DFT results

B2 cobalt monoaluminide in Pm3̄m, Cr incorporated on the Co sublattice, 1 in 16 / r2SCAN+rVV10 (remark: doubtful) / density of states within about 0.4 eV of the Fermi level 0.318 states/eV per atom / spin polarisation near the Fermi level 35.95 % / net spin moment of the cell 5.795 μB / largest spin moment on one atom 2.842 μB
Sr₂IrPt₃Ge₄ in C222, Ba incorporated on the Sr sublattice, 1 in 6 / vdW-DF2 / density of states within about 0.4 eV of the Fermi level 0.485 states/eV per atom
MgYbGa₄(112̄0) slab in P6̄m2, 4.4 Å film / HSE12s (remark: doubtful: the cells may differ in a second way, such as a distortion that only some of them made, so their differences needn't come from the stated change) / work function 3.88 eV
ZrSnSSe₃ in Pm / r2SCAN+D3(BJ) / volume 25.4 Å³ per atom
CsRbIn₂O₂ in Cm / LDA (remark: without LO-TO splitting) / highest zone-center phonon 394 cm⁻¹
ZnInGa in C2/m / r2SCAN (remark: doubtful: it includes the strain energy of another functional's geometry) / formation energy 0.06 eV per atom
MgYAl₄(101̄0) slab in P3̄m1, 9.5 Å film / HSE06 / computed band gap 0.00 eV
In3NAsSb in Imm2, S substituting for N, 1 in 5 / vdW-DF2 / density of states within about 0.4 eV of the Fermi level 0.176 states/eV per atom
BaZrAs2O8 in P-3, Si substituting for As, 1 in 6 / PBEsol+U / net spin moment of the cell 1 μB / largest spin moment on one atom 0.444 μB
Mg₄SnSiO₈ in C2/m, neutral O vacancy defect (next to 3 Mg and 1 Sn), 28-atom cell, from the pure elements / SCAN (remark: doubtful: it includes the strain energy of another functional's geometry) / formation energy 4.96 eV
PuB₂C in R3̄m / PBEsol / lattice constant a 6.528 Å / lattice constant c 10.61 Å / density 10.60 g/cm³ / mean distance to the nearest neighbour 1.735 Å / mean distance from Pu to its 6 nearest neighbours 2.564 Å; vs measured: a = 6.509, c = 10.818 Å (ThB2C-type rhombohedral, single crystal, 295 K, hexagonal setting, single-crystal X-ray diffraction)
K₄AgCl₅(110) slab in I4, 13.5 Å film / HLE17 / electron affinity 1.60 eV